Calculated properties

a (001)-oriented MnP-type PtGe surface in Pnma, #62 (9.1 Å film) was studied in optB88-vdW, where its density of states within about 0.2 eV of the Fermi level equals 0.441 states/eV per atom. Within DFT-PBEsol, the (001) surface of beta-tin Si in I41/amd (4.6 Å film) is found to have a density of states within about 0.2 eV of the Fermi level of 0.424 states/eV per atom. A neutral V<sub>Sb</sub> center in ScGe<sub>2</sub>SbTe<sub>5</sub> in P3m1, #156 (36-atom cell, from the pure elements) was studied in DFT (LDA) (remark: doubtful: it includes the strain energy of another functional's geometry), where its formation energy equals 1.49 eV. Within PBE+D3(BJ), a Pb<sub>Bi</sub> center in Al<sub>2</sub>Bi<sub>2</sub>Cu<sub>2</sub>S<sub>3</sub>Cl<sub>8</sub> in P6<sub>3</sub>/m, #176 (1 in 4) is found to have a lattice constant a of 6.526 Å, a lattice constant c of 23.18 Å, a mean distance from the doped site to its 3 nearest neighbours of 2.908 Å and a change in volume per atom of 0.425 %. Within PBE+D3(BJ), alpha-V<sub>2</sub>O<sub>5</sub> in Pmmn, #59 is found to have a lattice constant a of 3.551 Å, a lattice constant b of 11.64 Å, a lattice constant c of 4.356 Å, a density of 3.355 g/cm³, a mean distance to the nearest neighbour of 1.702 Å and a mean spacing of the layers of 4.356 Å. Experiment gives it a = 11.493, b = 3.562, c = 4.369 Å (powder X-ray diffraction, on the paper's own axes) and a density of 3.36 g/cm³ (orthorhombic). Within DFT-PBE, a (11-20)-oriented AlY<sub>2</sub>ScO<sub>6</sub> surface in P-6m2, #187 (7.1 Å film) is found to have a surface energy of 0.98 J/m². An isolated sheet of ordered WSe<sub>1.5</sub>S<sub>0.5</sub> in Cm, #8 (1 layer) was studied in PBE+D3(BJ) (remark: doubtful), where its electron affinity equals 3.69 eV. A neutral V<sub>Ta</sub> center in ordered Ta<sub>0.5</sub>Nb<sub>0.5</sub>P in Imm2, #44 (36-atom cell) was studied in vdW-DF-C09, where its calculated gap between filled and empty levels equals 0.000 eV. Within DFT-PBE, a neutral V<sub>Zn</sub> center in ordered ZnGa<sub>0.5</sub>Al<sub>1.5</sub>O<sub>4</sub> in R-3m, #166 (28-atom cell, from the pure elements) (remark: doubtful: it includes the strain energy of another functional's geometry) is found to have a formation energy of 6.13 eV. CSiO4 in P321 was studied in DFT-PBE, where its hole mass (harmonic mean over directions) equals 1.753 m_e and its highest zone-centre vibration of the computed cell equals 1347 cm⁻¹. Cd<sub>4</sub>Mg<sub>2</sub>SSe<sub>5</sub> in P3m1, #156 was studied in r2SCAN+rVV10, where its formation energy equals -0.98 eV per atom. InSc2BN4 in Cm was studied in DFT-PBEsol, where its volume equals 12.3 Å³ per atom. ordered Mg<sub>2</sub>Si<sub>0.25</sub>Ge<sub>0.75</sub> in Pm-3m, #221 was studied in DFT-PBE (remark: doubtful: the gap is so narrow that the bands may be crossed or inverted), where its calculated band gap equals 0.11 eV. Within DFT-HSE06, a neutral V<sub>Te</sub> center (site 1 of 4) in ordered Sn<sub>0.2</sub>Ge<sub>0.8</sub>S<sub>0.2</sub>Te<sub>0.8</sub> in Cm, #8 (30-atom cell) is found to have a calculated gap between filled and empty levels of 0.090 eV. Within rev-vdW-DF2, ScGeSbTeSe<sub>3</sub> in Pm, #6 (remark: doubtful) is found to have a density of states within about 0.4 eV of the Fermi level of 0.115 states/eV per atom. A neutral O vacancy (site 4 of 4) in HfZrTi2O8 in Cmm2 (24-atom cell) was studied in DFT-PBE (remark: doubtful), where its net spin moment of the cell equals 2.003 μB. Within DFT (LDA), a (010)-oriented ZnAsS surface in Pnma, #62 (3.7 Å film) (remark: doubtful: it includes the strain energy of another functional's geometry) is found to have a surface energy of 0.46 J/m². a (10-10)-oriented InN surface (9.3 Å film) was studied in PBEsol+D3, where its calculated smallest direct gap equals 0.466 eV. Measurements on bulk InN (P63mc) find a band gap of 0.7 eV (approximate). Within DFT-HSE06, a (10-10)-oriented ordered Ga<sub>0.5</sub>In<sub>0.5</sub>N surface in R-3m, #166 (5.4 Å film) is found to have an electron affinity of 4.60 eV. Within SevenNet-0 (machine-learned potential), Mg3Zn2CdS3Se3 in P31m is found to have a formation energy of -1.03 eV per atom. Within DFT-PBE, a (11-20)-oriented ordered ZnS<sub>0.5</sub>Se<sub>0.5</sub> surface in P3m1, #156 (4.0 Å film) is found to have an ionization potential of 6.03 eV. Within optB88-vdW, the (10-10) surface of Ta2NbN3 in P-62m (9.0 Å film) is found to have a calculated band gap of 0.00 eV. Within DFT-PBEsol, the (111) surface of C in Fd-3m (12.3 Å film, hydrogen-capped) is found to have a surface energy relative to the bulk and H2 molecules of -0.924 J/m². A Ga<sub>Ni</sub> center (6-fold site) in Ni<sub>3</sub>S<sub>4</sub> in I4<sub>1</sub>/amd, #141 (1 in 12) was studied in DFT-PBEsol, where its density of states within about 0.4 eV of the Fermi level equals 0.560 states/eV per atom. Within DFT-r2SCAN, an Ag<sub>Al</sub> center in Al (1 in 27) is found to have a lattice constant a of 3.995 Å, a mean distance from the doped site to its 12 nearest neighbours of 2.832 Å and a change in volume per atom of 0.399 %. A neutral N vacancy in TaMoN2 in P-3m1 (36-atom cell, from the pure elements) was studied in PET-OMat-S (machine-learned potential), where its formation energy equals 2.42 eV. a (100)-oriented cristobalite-type BAsO<sub>4</sub> surface (4.5 Å film) was studied in DFT-PBE, where its electron affinity equals 3.60 eV. Within WC, B substituting for Si (site 2 of 2) in SnSiC2 in P3m1 (25% B) is found to have a calculated gap between filled and empty levels of 0.000 eV. Within PBE0@PBE, the (010) facet of sinoite (Si<sub>2</sub>N<sub>2</sub>O) (11.1 Å film) is found to have an electron affinity of 2.63 eV. a (001)-oriented LaIrSi-type PtBaAs surface (6.7 Å film) was studied in DFT-PBEsol, where its density of states within about 0.2 eV of the Fermi level equals 0.328 states/eV per atom. The (11-20) surface of alpha-NaFeO2-type SrHfN2 in R-3m (4.9 Å film) was studied in HSE06@PBE, where its calculated band gap equals 1.17 eV. A Ge<sub>Si</sub> center (site 4 of 4) in ordered W<sub>0.75</sub>Mo<sub>0.25</sub>Si<sub>2</sub> in P2/m, #10 (1 in 16) was studied in DFT-PBEsol, where its density of states within about 0.4 eV of the Fermi level equals 0.136 states/eV per atom.